Simulation summary

W3Mo (R-3m) (-1% biaxial strain in the (0001) plane) was studied in r²SCAN, where its volume per atom equals 15.7 A^3/atom. Within rVV10, Ge₂InSbTe₅ (P3m1, No. 156) (ε_biax = -1.2% in the (0001) plane) is found to have a volume per atom of 31.0 A^3/atom. wurtzite GeSi (P6₃mc, No. 186) (+3.6% (0001) biaxial strain, out-of-plane dimension fixed) was studied in Tersoff (force field), where its minimum optical phonon frequency ω_min at the Γ point (imaginary modes negative) equals 119.7 cm^-1. Within r²SCAN, Si₅Sn₃ (P3m1, No. 156) (lattice fixed to that of Ge₃Si₅) is found to have a density of electronic states g(E) within roughly 0.2 eV on either side of the Fermi level of 0.096 states/eV per atom. B₂MnMoW (Cmmm, No. 65) was studied in GGA-PBEsol, where its volume per atom equals 10.4 A^3/atom. Within MACE-MPA-0 (machine-learned potential), CdPbTe₂ (P3m1, No. 156) (remark: doubtful: the cell is unstable against strain in DFT) is found to have an elastic stiffness constant C11 of 35.66 GPa, an elastic stiffness constant C12 of 19.65 GPa, an elastic stiffness constant C13 of 22.29 GPa, an elastic stiffness constant C33 of 43.58 GPa and an elastic stiffness constant C44 of -1.03 GPa. Within PET-OMAD-S (machine-learned potential), Ag₉BiGaIn (P3m1, No. 156) is found to have an isotropic shear modulus μ (Hill approximation) of 16.15 GPa, a Young's modulus (Voigt–Reuss–Hill average) of 45.76 GPa, an elastic stiffness constant C11 of 119.9 GPa, an elastic stiffness constant C12 of 79.91 GPa, an elastic stiffness constant C13 of 74.67 GPa and an elastic stiffness constant C33 of 130.2 GPa. Co₃Cu₃Ni₂ (Pmm2, No. 25) was studied in LAK, where its density of electronic states g(E) within roughly 0.2 eV on either side of the Fermi level equals 0.599 states/eV per atom, its electron spin polarization in an energy window around E_F equals -56.52 % and its largest local magnetic moment (spin contribution) equals 1.987 μB. 19H-carborundum (+2.25% (112̄0) biaxial strain, out-of-plane dimension fixed) was studied in CHGNet 0.3.0+D3(BJ) (machine-learned potential), where its elastic strain energy equals 14.51 meV/atom and its mean in-plane stress (negative in compression) equals 9.556 GPa. Ag₈KY (C2/m, No. 12) was studied in GGA-PBE, where its heat of formation equals -0.01 eV per atom. S₄TaW (P6̄m2, No. 187) (ε_biax = +3% in the (0001) plane) was studied in r2SCAN+D3(BJ), where its relative change in the (0001) interplanar spacing equals -0.847 %. GeMoSi (P2₁/m, No. 11) (under uniaxial strain of +3% in the [100] direction, other dimensions fixed) was studied in GGA-PBE, where its avg. NN distance r_NN equals 2.578 Å, its shortest center-to-vertex distance in the Ge coordination polyhedron equals 2.547 Å and its longest Ge–X distance (X = first-shell neighbor) equals 3.115 Å. Within GGA-PBE, Ag₅F₆Li (P3̄m1, No. 164) (ε_biax = -2% in the (0001) plane) is found to have a relative change in the (0001) interplanar spacing of 1.696 %. Within GGA-PBE, AlLa₃O₆ (P3m1, No. 156) is found to have a heat of formation of -3.03 eV per atom. Al₃As₃InP (Cm, No. 8) was studied in GGA-PBEsol (remark: without LO-TO splitting), where its highest optical phonon frequency at Γ equals 410 cm^-1. Mn2FeNi9 (Cmmm) (+2% biaxial strain in the (001) plane, other dimensions held) was studied in GGA-PBEsol, where its density of electronic states g(E) within roughly 0.4 eV on either side of the Fermi level equals 0.874 states/eV per atom, its electron spin polarization in an energy window around E_F equals -17.33 %, its largest local magnetic moment (spin contribution) equals 3.209 μB, its elastic strain energy equals 10.39 meV/atom and its mean in-plane stress (negative in compression) equals 8.132 GPa. Within GGA-PBEsol, BaO₆SrZr₂ (Fm3̄m, No. 225) (ε_biax = -0.8% in the (111) plane) is found to have an elastic strain energy of 1.862 meV/atom and a mean in-plane stress (negative in compression) of -2.381 GPa. CuAu-ordered GaAlN2 (P-4m2) was studied in GGA-PBEsol, where its calculated band gap equals 2.80 eV. gamma-MoNi₃ (shear strain of +1.5% between the [010] and [001] directions) was studied in DFT-LDA, where its calculated band gap equals 0.00 eV. Ga₃In₂Sc₃ (P6̄m2, No. 187) ([0001] axis strained uniaxially by +2%) was studied in CHGNet 0.3.0 (machine-learned potential), where its elastic strain energy equals 1.656 meV/atom and its stress along the uniaxial loading direction (positive for tension) equals 1.320 GPa. AsIn₆P₅ (R3, No. 146) was studied in SevenNet-0 (machine-learned potential), where its heat of formation equals -0.21 eV per atom. Na2HgO2 (I4/mmm) (+3.6% shear strain between [100] and [001]) was studied in GGA-PBE, where its calculated minimum direct band gap equals 1.821 eV. Li3AuO (Pm-3m) was studied in SevenNet-0 (machine-learned potential), where its heat of formation equals -1.11 eV per atom. HfTa₃ (Cmmm, No. 65) ([001] axis strained uniaxially by -3%) was studied in GGA-PBEsol, where its longest Ta–X distance (X = first-shell neighbor) equals 3.368 Å and its average lateral strain equals 1.136 %. Within RPBE, Ba2ZrSnO6 (Fm-3m) (+1.5% uniaxial strain along [111]) (remark: doubtful) is found to have a harmonic mean of the directional hole effective masses of 1.202 m_0. As measured, unstrained HfO2 (phase not stated) has an electronic permittivity of 4 (refractive index squared). Within GGA-PBE, tetragonal hafnium dioxide ([001] axis strained uniaxially by -1%) is found to have a minimum optical phonon frequency ω_min at the Γ point (imaginary modes negative) of 52.70 cm^-1 and a direction-averaged optical dielectric constant of 5.045. Within PET-MAD-S 1.6 (machine-learned potential), Ga₃NP₂ (P3m1, No. 156) is found to have a volume per atom of 17.1 A^3/atom. Experimentally, unstrained RuAl (Pm-3m) has a band gap of 0 eV (metallic, no gap). Within DFT-LDA, CsCl-type ruthenium monoaluminide (lattice fixed to that of RuSi) is found to have a calculated band gap of 0.00 eV. CoFeNi₂ (Pmm2, No. 25) ([001] axis strained uniaxially by +0.5%) was studied in GGA-PBE, where its unit-cell parameter a equals 2.504 Å, its b lattice parameter equals 3.505 Å, its cell parameter along the c axis equals 5.102 Å, its ρ equals 8.610 g/cm³, its avg. NN distance r_NN equals 2.485 Å and its shortest center-to-vertex distance in the Ni coordination polyhedron equals 2.471 Å. Measurements on Rh (Fm-3m) find a shear modulus of 147 GPa (fcc, 298 K, annealed), a Young's modulus of 378 GPa (fcc, 293 K, dynamic), a C11 of 413 GPa (single crystal) and a C12 of 194 GPa (fcc, 300 K). metallic rhodium (Rh) was studied in GGA-PBE, where its density of electronic states g(E) within roughly 0.2 eV on either side of the Fermi level equals 1.371 states/eV per atom, its average band velocity magnitude at E_F equals 5.839 10⁵ m/s, its isotropic shear modulus μ (Hill approximation) equals 153.8 GPa, its Young's modulus (Voigt–Reuss–Hill average) equals 385.1 GPa, its elastic stiffness constant C11 equals 413.0 GPa and its elastic stiffness constant C12 equals 181.8 GPa. Within r²SCAN, CoGeTi (P6̄2m, No. 189) is found to have a total magnetic moment per atom of 0.13 μB/atom. Within GFN1-xTB (tight binding), NbS₇SeW₃ (P3m1, No. 156) ([112̄0] axis strained uniaxially by -0.8%) is found to have a density of electronic states g(E) within roughly 0.4 eV on either side of the Fermi level of 0.252 states/eV per atom, an elastic strain energy of 0.538 meV/atom and a stress along the uniaxial loading direction (positive for tension) of -1.361 GPa.